First-principles data

| compound | symmetry | system | method | remark | result | lab value |
|---|---|---|---|---|---|---|
| Co6MoSi6 (cobalt molybdenum silicide) | P6/mmm | (10-11) surface, 7.3 Å thick | PET-OMat-S (machine-learned potential) | - | specific surface energy 1.96 J/m² | - |
| tetradymite-type Sb2SeTe2 | R-3m | Ti_{Sb}, 7.14% Ti substitution | DFT-LDA | doubtful: the moment doesn't fit the electron count, so bands are partly filled on this k-mesh | calculated largest E_g near the Fermi energy 0.349 eV; calculated HOMO-LUMO gap 0.000 eV | undoped Sb2SeTe2 (R-3m): band gap 0.34 eV (296 K, optical transmission) |
| intermetallic AgCuAl2(100) surface | Imm2 | 8.7 Å thick | EAM (force field) | - | specific surface energy 1.28 J/m² | - |
| GaAl3Sb4 (gallium aluminum antimonide) | R3m | (11-20) surface, 10.9 Å thick | r2SCAN+D3(BJ) | - | conduction band minimum below the vacuum level 4.27 eV | - |
| Ga2TeSe | R3m | two-dimensional crystal, 3L | HSE06@PBE | doubtful | E_vac − E_VBM 4.82 eV | - |
| Rb2BrI(110) surface | P4/mmm | 17.7 Å thick | WC | - | calculated E_gap 4.03 eV | - |
| TaWMo2S8 (tantalum tungsten molybdenum sulfide) | Pmm2 | Cl_{S} (next to 1 Mo and 2 W), 1 of 16 replaced | DFT-LDA | doubtful: it includes the strain energy of another functional's geometry | ΔE_sub 0.54 eV | - |
| GaAl3P3As | R3m | - | r2SCAN+rVV10 | doubtful: it includes the strain energy of another functional's geometry | ΔH_f -0.63 eV per atom | - |
| CsKH2F4 | I422 | (100) surface, 14.8 Å film | DFT (PBEsol) | doubtful: the cells may differ in a second way, such as a distortion that only some of them made, so their differences needn't come from the stated change | specific surface energy 0.11 J/m² | - |
| InGaSeTe | Cm | - | PET-OMat-S+D3(BJ) (machine-learned potential) | - | atomic volume 30.3 Å³/atom | - |
| rock-salt NaF | Fm-3m | (001) surface, 9.3 Å film | HSE06@PBE | - | conduction band minimum below the vacuum level 0.91 eV | - |
| WVS4 | P-6m2 | Ga substituting for V, 1 in 4 | vdW-DF-C09 | - | DOS within ~0.4 eV of E_F 0.386 states/eV per atom; near-E_F spin polarization 8.91 %; net spin magnetic moment per cell 1.856 Bohr magnetons; maximum local spin moment 0.570 Bohr magnetons | - |
| beta-Ga2O3 | - | - | DFT (r2SCAN) | - | calculated E_gap 2.59 eV | band gap 4.9 eV (bulk) |
| intermetallic Fe5Co4Ni(110) surface | P4/mmm | 7.9 Å thick | DFT (r2SCAN) | - | magnetic moment 2.24 μ_B/atom | - |
| Hf2TiCN2 | P3m1 | Si_{C}, 1 of 4 replaced | DFT (PBEsol) | - | ΔE_sub 3.55 eV | - |
| MgCdTe2 (magnesium cadmium telluride) | R3m | neutral v_{Te} (next to 1 Cd and 3 Mg), 28-atom supercell | PBE0 | - | calculated largest E_g near the Fermi energy 3.234 eV; calculated HOMO-LUMO gap 3.234 eV | - |